DFT results

When NaAg3Te4O14 (C2/m, no. 12) is calculated with N12 (remark: doubtful: it includes the strain energy of another functional's geometry), the energy of mixing from Ag2Te2O7 and Na2Te2O7 in the Imma structure is -1.907 meV/atom. When the (10-10) surface plane of Sn2GeSi (P-3m1, no. 164) (d_slab = 3.7 Å, hydrogen termination) is calculated with r2SCAN, the distance between the film's outermost nuclei other than H is 1.284 Å and the shortest distance between two atoms other than H is 2.468 Å. We ran HSE06 on a cadmium dopant on a sodium site in NaMgSb (P4/nmm, no. 129) (x_Cd = 12.5%) and found that its calculated widest gap near the Fermi level is 0.252 eV and its calculated gap between filled and empty levels is 0.000 eV. When the (0 0 1) surface plane of CsYbI3 (Pnma, no. 62) (8.3 Å thick) is calculated with PBEsol, the calculated smallest direct gap is 1.020 eV. When the (11-20) surface plane of HfZr2TiN4 (P-6m2, no. 187) (4.6 Å thick) is calculated with HSE06, the density of states within about 0.2 eV of the Fermi level is 0.469 states/eV per atom. When the (1 0 1) surface plane of Sr4CaZn (P4/mmm, no. 123) (11.5 Å thick) is calculated with WC, the work function is 2.57 eV. We ran r2SCAN on MgSnBr6 (R-3, no. 148) and found that its hole mass (harmonic mean over directions) is 0.702 m_e. When neutral molybdenum on the titanium site (site 4 of 4) in Ti5Mo3 (Pmm2, no. 25) (periodic cell with 32 atoms) is calculated with PBEsol, the density of states within about 0.4 eV of the Fermi level is 1.396 states/eV per atom. We ran AM05 on a gallium dopant on a tin site (site 2 of 2) in SnSi2Ge3 (Pmm2, no. 25) (substituted fraction x = 1/8) and found that its calculated gap between filled and empty levels is 0.000 eV. We ran r2SCAN on a neutral missing palladium atom (site 1 of 4) in Ta2CrPd9 (P4/mmm, no. 123) (periodic cell with 24 atoms) and found that its density of states within about 0.4 eV of the Fermi level is 0.448 states/eV per atom, its spin polarisation near the Fermi level is 42.83 %, its net spin moment of the cell is 8.804 μB and its largest spin moment on one atom is 3.936 μB. We ran PET-OMat-S (machine-learned potential) on Mn4InCo7Si4 (Immm, no. 71) (two solute atoms near each other) and found that its interaction energy of the pair (negative for attraction) is -0.554 eV. We ran r2SCAN+SOC on neutral calcium on the gold site in CaAu2In (Fm-3m, no. 225) (periodic cell with 32 atoms) and found that its density of states within about 0.4 eV of the Fermi level is 0.384 states/eV per atom. When a sulfur dopant on a selenium site in Y2Ga2Se (R-3m, no. 166) (substituted fraction x = 1/7) is calculated with r2SCAN+SOC, the density of states within about 0.4 eV of the Fermi level is 0.217 states/eV per atom. We ran r2SCAN on a manganese dopant on a lead site in lead diselenide (I4/mcm, no. 140) (substituted fraction x = 1/8) and found that its net spin moment of the cell is 5.001 μB and its largest spin moment on one atom is 4.465 μB. We ran HSE06 on the (0 1 0) surface plane of InAl2As3 (Pmn2_1, no. 31) (12.4 Å thick) and found that its calculated band gap is 1.62 eV. We ran PBEsol on the (100) surface of CeOs2Si2 (I4/mmm) (6.2 Å film) and found that its density of states within about 0.2 eV of the Fermi level is 1.829 states/eV per atom. We ran HSE06 on a neutral missing indium atom (site 2 of 3) in In6GaP7 (P1, no. 1) (periodic cell with 28 atoms) (remark: doubtful) and found that its net spin moment of the cell is 3 μB. We ran r2SCAN on a ruthenium dopant on a cobalt site in TaCoGe (F-43m, no. 216) (substituted fraction x = 1/8) and found that its lattice constant a is 5.705 Å, its mean distance from the doped site to its 8 nearest neighbours is 2.530 Å and its change in volume per atom is 2.203 %. We ran PBEsol on Cs4OBr2 (I4/mmm, no. 139) and found that its mean electron mass is 0.39 electron masses. When GaSe (P63/mmc) is measured, the volume is 24.13 Å³/atom (diffraction). When gallium monoselenide (Cm, no. 8) is calculated with HSE06+D3(BJ), the volume is 23.6 Å³ per atom. When a neutral Ge-on-In antisite in Sr5InGe2 (Fmmm) (32-atom cell, from the pure elements) is calculated with BEEF-vdW (remark: doubtful: it includes the strain energy of another functional's geometry), the defect formation energy is -0.50 eV. We ran HSE06 on the (1 1 0) surface plane of SrCa2Al (P4/mmm, no. 123) (8.0 Å thick) and found that its work function is 2.85 eV. When the (10-10) surface plane of AuBi (P6_3/mmc, no. 194) (15.9 Å thick) is calculated with r2SCAN, the mean distance to the nearest neighbour is 2.857 Å, the distance between the film's outermost nuclei is 14.34 Å and the shortest distance between two atoms is 2.784 Å. When the (1 0 0) surface plane of LaRhPdP2 (P4/nmm, no. 129) (6.3 Å thick) is calculated with rVV10 (remark: doubtful: it includes the strain energy of another functional's geometry), the surface energy is 1.30 J/m².